* Na3FeF6 (P21/c): r2SCAN+rVV10 largest on-site spin moment 4.169 μB
* delafossite silver indium oxide, gold atom occupying an indium lattice site, 1/7 substitution: PBEsol+SOC (remark: doubtful: the moment doesn't fit the electron count, so bands are partly filled on this k-mesh) M_tot per cell 1.882 μB, largest on-site spin moment 0.734 μB, maximum absolute site-resolved orbital moment m_orb 0.279 μB
* Sc3Te2S2 (C2/m), (110) surface, t_film = 10.7 Å: r2SCAN meta-GGA average nearest-neighbour interatomic distance 2.611 Å, geometric slab thickness excluding atomic radii 9.691 Å, minimum atomic pair distance r_min 2.477 Å
* SnSe5 (C2/m), two-dimensional crystal, N = 4 layers: HSE12s theoretical electronic band gap 0.86 eV
* MoWSTe3 (Cm): r2SCAN+rVV10 a 6.886 Å, cell length b 27.88 Å, lattice parameter c 3.443 Å
* AlAuCa (P31m), neutral gold antisite on the calcium site, 27-site supercell, all Δμ = 0 relative to the elemental phases: DFT-LDA (remark: doubtful: it includes the strain energy of another functional's geometry) formation energy E_f 1.67 eV
* Cu2YLaSi2 (P-3m1), (11-20) surface, t_film = 8.3 Å: HSE06 hybrid DFT (remark: doubtful: the cells may differ in a second way, such as a distortion that only some of them made, so their differences needn't come from the stated change) workfunction 3.45 eV
* SnHfSe2Te2 (P-3m1), tantalum atom occupying a hafnium lattice site, 1/4 substitution: r2SCAN+rVV10 near-Fermi-level density of states (DOS, window half-width ≈ 0.4 eV) 0.234 states/eV per atom
* HfGeSe4 (I41/a): r2SCAN meta-GGA atomic volume 22.7 Å^3/atom
* NbTaY6O14 (C2): SCAN (remark: doubtful: it includes the strain energy of another functional's geometry) formation energy per atom -3.74 eV per atom
* Hf3Ta4C7 (C2/m), neutral Ta vacancy (site 2 of 2), 42-atom cell: HSE06 hybrid DFT near-Fermi-level density of states (DOS, window half-width ≈ 0.4 eV) 0.162 states/eV per atom
* Sc4KCs3Te8 (Imm2): DFT (PBEsol) (remark: doubtful) CBM effective mass 0.56 m0
* Ag2Ba2AsSb (P-6m2), (11-20) surface, t_film = 4.7 Å: HSE06 hybrid DFT theoretical electronic band gap 1.38 eV
* CaInBr3 (Cmcm), (110) surface, 8.0 Å film: HSE06 hybrid DFT CBM depth below vacuum 2.65 eV
* ZnIr5Nb4 (P4/mmm): DFT (PBEsol) single-crystal elastic constant C33 381.7 GPa, single-crystal elastic constant C44 144.2 GPa, Hill-averaged Poisson ratio 0.319, aggregate compressional wave velocity V_P 5.209 km/s, isotropic aggregate V_S 2.687 km/s, elastic Debye temperature θ_D 361.9 K
* orthorhombic strontium tin oxide (Pnma): vdW-DF3-opt1 theoretical widest DOS gap near the Fermi level E_F 1.951 eV, theoretical E_gap (HOMO-LUMO) 1.951 eV; vs observed: band gap = 4.0 eV (approximate value)
* scandium sesquiselenide (C2/c), neutral vacant selenium site (site 2 of 2), supercell size: 30 atoms, chemical potential limit: Se-rich: PET-OMat-S (machine-learned potential) formation energy E_f 3.27 eV
* Pd5Te (C2/m), (010) surface, 7.9 Å film: r2SCAN meta-GGA average nearest-neighbour interatomic distance 2.587 Å, geometric slab thickness excluding atomic radii 7.252 Å, minimum atomic pair distance r_min 2.523 Å
* Y2CoNi3As4 (C222), Sn substituting for As (site 3 of 3), 1 in 12: r2SCAN+rVV10 (remark: doubtful: it includes the strain energy of another functional's geometry) substitutional energy 1.11 eV
* In2AlSn3Ba6 (Cm): vdW-DF theoretical electronic band gap 0.00 eV
* InCu2Sc3 (P4/mmm): DFT (PBEsol) near-Fermi-level density of states (DOS, window half-width ≈ 0.4 eV) 0.863 states/eV per atom
* RhMgRbCl6 (P312): DFT (PBEsol) (remark: doubtful) CBM effective mass 5.89 m0
* Cu3BaO4 (Cmmm): r2SCAN+D3(BJ)-ATM largest on-site spin moment 0.567 μB
* AuCsTeSe2 (C2/c): DFT (PBEsol) atomic volume 31.8 Å^3/atom
* Ba3SrIn4P4 (I4mm): DFT (PBEsol) B_0 36 GPa
* In2AuNiPd (P3m1): DFT (PBEsol) near-Fermi-level density of states (DOS, window half-width ≈ 0.2 eV) 0.472 states/eV per atom, G_Hill 40.02 GPa, VRH Young's modulus 108.8 GPa, single-crystal elastic constant C11 182.2 GPa, single-crystal elastic constant C12 112.0 GPa, single-crystal elastic constant C13 78.01 GPa
* Pd8Mg (I4/mmm), (100) surface, t_film = 8.2 Å: r2SCAN+SOC E_surf 1.83 J/m²
* AlSiO3, (10-10) film, about 8 Å thick (on the ordered crystal's own axes): HSE06 hybrid DFT theoretical electronic band gap 5.09 eV
* gallium orthovanadate (Cmcm): DFT (PBEsol) lowest zone-center optical phonon frequency (negative if imaginary) 148.9 cm^-1
* In3N2P (Cc), arsenic atom occupying a phosphorus lattice site, 1/6 substitution: r2SCAN meta-GGA a 11.22 Å, cell length b 6.527 Å, lattice parameter c 7.068 Å, avg. dopant–NN distance (4 neighbors) 2.568 Å, ΔV/V (per-atom volumes) 0.510 %
* monoclinic zirconium(IV) oxide (P2_1/c), magnesium atom occupying a zirconium lattice site, 1/8 substitution: HSE06 hybrid DFT theoretical widest DOS gap near the Fermi level E_F 3.157 eV, theoretical E_gap (HOMO-LUMO) 1.894 eV, M_tot per cell 2 μB, largest on-site spin moment 0.816 μB; vs observed: undoped ZrO2 (P21/c): band gap = 5.5 eV
* SbTeCl (P3m1), two-dimensional crystal, number of layers: 1: r2SCAN+D3(BJ) theoretical electronic band gap 1.86 eV